Mg16Hf7ZrO32 (space group #12) | DFT (r2SCAN) | net spin moment: 0.00 μB per atom
Ba4CaMnSi8B4O28 (space group #42) | PBE0 | calculated smallest direct band-gap energy Eg,dir: 6.06 eV | density: 3.71 g/cc | signed distance to the hull of all other phases (positive above): -4 meV atom⁻¹
ZB gallium arsenide, (1 1 0) surface | DFT (r2SCAN) | ionization potential (semilocal DFT): 5.12 eV | depth of the conduction band minimum below the vacuum level in semilocal DFT: 4.15 eV; vs measured: ionisation energy = 5.56 eV ((110) face), electron affinity = 4.07 eV (single crystal, (110) face, photoelectric threshold minus gap)
BaRu3Sn6 (space group #63) | DFT (r2SCAN) | heat of formation: -0.31 eV atom⁻¹
Ag2HgSnSeS3 (space group #8) | a search for surface states (r²SCAN+rVV10) (remark: may differ on a face or cut of like energy; a learned potential puts a cut that couldn't be used 0.07 J/m² lower; a narrow gap among heavy atoms, without spin-orbit coupling) | calculated extent of unoccupied surface states into the band gap: 0.00 eV | calculated extent of occupied surface states into the band gap: 0.00 eV | calculated portion of the bandgap spanned by surface states: 0.00 eV
Sc3Al (space group #194) | DFT (r2SCAN) | net spin moment: 0.41 μB per atom
CrI2Cl (space group #12) | hybrid DFT (HSE06) | calculated band gap: 1.81 eV
MgPtAl2 (space group #63), neutral missing Al atom, Al-rich | DFT (r2SCAN) | E_form: 1.98 eV